DFT results

## Cu₃O₄Ti (P2/m), under 3 GPa
DFT (PBEsol) results
average volume per atom: 11.0 A^3/atom

## rock-salt lanthanum arsenide (Fm3̄m)
r2SCAN meta-GGA results
average volume per atom: 29.7 A^3/atom
observed: volume 29.09 Å³/atom (diffraction)

## magnesite (magnesium carbonate)
MACE-MPA-0 (machine-learned potential) results
average volume per atom: 9.7 A^3/atom
observed: volume 9.29 Å³/atom (diffraction)

## O₁₀SbSr₅V₂ (Cm)
PBE+U results
average volume per atom: 14.9 A^3/atom